{"compound": "monoclinic thallium gallium diselenide", "method": "rev-vdW-DF2", "remark": "it relaxed far from the starting structure", "mean atomic volume [Å^3/atom]": 28.3, "observed": "volume 28.00 Å³/atom (diffraction)"}
{"compound": "natrotantite (Na2Ta4O11)", "method": "HSEsol", "mean atomic volume [Å^3/atom]": 11.8, "observed": "volume 11.99 Å³/atom (diffraction)"}
{"compound": "orthorhombic RbCuZrS3", "space_group": "Cmcm", "method": "MS2", "mean atomic volume [Å^3/atom]": 22.5}
{"compound": "alpha-yttrium trialuminide", "method": "r2SCAN", "mean atomic volume [Å^3/atom]": 19.6}
{"compound": "cubic CaFe4Sb12", "space_group": "Im-3", "method": "PBE+U", "mean atomic volume [Å^3/atom]": 25.2}
{"compound": "thio-LISICON Li4GeS4", "method": "RPBE", "mean atomic volume [Å^3/atom]": 19.9, "observed": "volume 18.59 Å³/atom (diffraction)"}
{"compound": "CoPt3", "space_group": "Pm-3m", "method": "r²SCAN+rVV10", "mean atomic volume [Å^3/atom]": 14.3, "observed": "volume 14.06 Å³/atom (diffraction)"}
{"compound": "schafarzikite (FeSb2O4)", "method": "vdW-DF-cx", "mean atomic volume [Å^3/atom]": 14.8, "observed": "volume 15.58 Å³/atom (diffraction)"}
{"compound": "monoclinic CeWO4Cl", "space_group": "Pc", "method": "PBE0", "mean atomic volume [Å^3/atom]": 15.9, "observed": "volume 15.78 Å³/atom (298 K, diffraction)"}
{"compound": "hexagonal W5B21", "space_group": "P6_3/m", "method": "PBE+D3", "mean atomic volume [Å^3/atom]": 8.4}
{"compound": "α-zinc phosphide", "space_group": "P4_2/nmc", "method": "optB86b-vdW", "mean atomic volume [Å^3/atom]": 18.4, "observed": "volume 18.59 Å³/atom (diffraction)"}
{"compound": "orthorhombic cesium tin iodide", "space_group": "Pnma", "method": "HSE06", "remark": "it relaxed far from the starting structure", "mean atomic volume [Å^3/atom]": 47.8, "observed": "volume 43.59 Å³/atom (300 K, diffraction)"}
{"compound": "L21 Ni2TiSn", "method": "r²SCANh", "mean atomic volume [Å^3/atom]": 13.8, "observed": "volume 14.11 Å³/atom (diffraction)"}
{"compound": "rutile SnO2", "space_group": "P42/mnm", "method": "PBEsol", "mean atomic volume [Å^3/atom]": 12.2, "observed": "volume 11.92 Å³/atom (diffraction)"}
{"compound": "antiperovskite MgNi3C", "method": "revPBE", "mean atomic volume [Å^3/atom]": 11.3}
{"compound": "hexagonal InGaO3", "method": "vdW-DF2", "mean atomic volume [Å^3/atom]": 12.6, "observed": "volume 11.42 Å³/atom (diffraction)"}
{"compound": "Laves phase RbBi2", "method": "LAK", "mean atomic volume [Å^3/atom]": 39.7}
{"compound": "hexagonal lanthanum oxysulfide", "method": "r2SCAN", "mean atomic volume [Å^3/atom]": 19.8, "observed": "volume 19.70 Å³/atom (diffraction)"}
{"compound": "rhombohedral manganese phosphorus triselenide", "space_group": "R-3", "method": "PBE", "mean atomic volume [Å^3/atom]": 27.0}
{"compound": "Li2SO4·H2O", "space_group": "P21", "method": "r²SCAN+rVV10", "mean atomic volume [Å^3/atom]": 9.9, "observed": "volume 10.33 Å³/atom (diffraction)"}
{"compound": "D022 TaAl3", "space_group": "I4/mmm", "method": "PET-MAD (a learned potential that was trained on r²SCAN), at its own relaxed structure and not DFT's", "mean atomic volume [Å^3/atom]": 15.6, "observed": "volume 15.75 Å³/atom (293 K, diffraction)"}
{"compound": "antifluorite potassium sulfide", "method": "r²SCAN+rVV10", "mean atomic volume [Å^3/atom]": 33.2, "observed": "volume 33.65 Å³/atom (diffraction)"}
{"compound": "hexagonal lithium iodate", "method": "HSE06+D3", "mean atomic volume [Å^3/atom]": 12.6, "observed": "volume 13.44 Å³/atom (diffraction)"}
{"compound": "NdFeO3", "space_group": "Pnma", "method": "HSE06+D3", "mean atomic volume [Å^3/atom]": 11.6, "observed": "volume 11.82 Å³/atom (293 K, diffraction)"}